DFT results

compound  symmetry  system  functional  remark  result  lab value
KAuMnS2  I-4m2  -  GGA-PBEsol  not the ground state  volume per atom 21.6 Å³ per atom  -
LiAlCl4  -  atomically thin sheet  HSE06 hybrid DFT  -  E_vac − E_VBM 8.61 eV  -
PdFeCo3Ni3  P4mm  -  AM05  -  formation energy per atom 0.02 eV/atom  -
Bi4AsO4I  C2/m  -  GGA-PBEsol  -  volume per atom 19.6 Å³ per atom  -
Zr5CuSn3  P63/mcm  +1.5% uniaxial strain along [0001]  GGA-PBEsol  -  theoretical bandgap energy 0.00 eV  -
ordered Ca0.5Sr0.5TiO3  Amm2  -  SevenNet-l3i5 (machine-learned potential)  without LO-TO splitting  ω_max(Γ) 747 cm⁻¹  -
ScCl3  -  atomically thin sheet  DFT-LDA  -  conduction-band effective mass 1.64 m_e  -
ordered Hf0.25Ti0.75O2  C222  -3% biaxial strain in the (001) plane  GGA-PBEsol  -  conduction-band effective mass 0.61 m_e  -
NaNCO  R3m  -  GLLB-SC  -  directionally averaged hole effective mass (harmonic mean) 2.631 m_e  -
HgCd2SeTe2  I-4m2  -  GGA-PBE  -  mass per unit volume 6.143 g cm⁻³; mean nearest-neighbour distance 2.790 Å; unit cell dimension a 4.601 Å; lattice constant c 19.40 Å; average nearest-neighbor distance at the 4-coordinate Cd site 2.788 Å  -
K2Na2OI2  I4/mmm  +3.6% biaxial strain in the (001) plane  GGA-PBEsol  -  out-of-plane strain normal to (001) -1.829 %  -
fcc Pt  -  -  GGA-PBE  -  near-Fermi-level density of states (DOS, window half-width ≈ 0.2 eV) 1.883 states/eV per atom; mean Fermi speed 4.075 10⁵ m/s  -
Ag4OS  P-43m  -  r2SCAN meta-GGA  without LO-TO splitting  ω_max(Γ) 505 cm⁻¹  -
ordered YIn0.5Ga0.5O3  P-6m2  on the lattice of Sc2InGaO6  GGA-PBEsol  -  mean nearest-neighbour distance 2.004 Å; average nearest-neighbor distance at the 6-coordinate Y site 2.207 Å  -
fcc Ru  -  -  GGA-PBEsol  -  volume per atom 13.4 Å³ per atom  Ru (P63/mmc): volume = 13.57 Å³/atom (diffraction)
ordered Sc0.5In0.5N  R-3m  -  GGA-PBEsol  -  G_H 121.2 GPa; VRH-averaged elastic modulus E 301.6 GPa; elastic stiffness c11 382.6 GPa; elastic stiffness c12 112.2 GPa; elastic stiffness c13 100.1 GPa  -
ordered Mg0.5Zn0.5O  I-42d  -  DFT-LDA  -  relative energy E_rel (reference: Cmmm ordering) -3.590 meV atom⁻¹  -
RuMoCN  P-6m2  -  MACE-MPA-0 (machine-learned potential)  -  softest optical mode frequency at q = 0 (negative if unstable) 41.29 cm⁻¹  -
Ti4GeSi  P-6m2  -  PET-OMat-S (machine-learned potential)  -  volume per atom 15.5 Å³ per atom  -
ordered In0.5GaAl0.5O3  R3  -3% uniaxial strain along [11-20]  GGA-PBEsol  -  conduction-band effective mass 0.26 m_e  -
Pb3ZrTi2O9  P4mm  -1% biaxial strain in the (001) plane  GGA-PBEsol  -  out-of-plane strain normal to (001) 2.146 %  -
Pb2NiF6  Cmce  -  r2SCAN meta-GGA  -  highest spin magnetic moment among all atomic sites 1.760 μB  -
cubic perovskite SrMnO3  -  -  GGA-PBEsol  not the ground state; doubtful  near-Fermi-level density of states (DOS, window half-width ≈ 0.2 eV) 0.280 states/eV per atom; spin polarization near the Fermi level 97.22 %  -
LiBGeO4  I-4  -  GGA-PBE  -  theoretical smallest direct gap 4.876 eV  -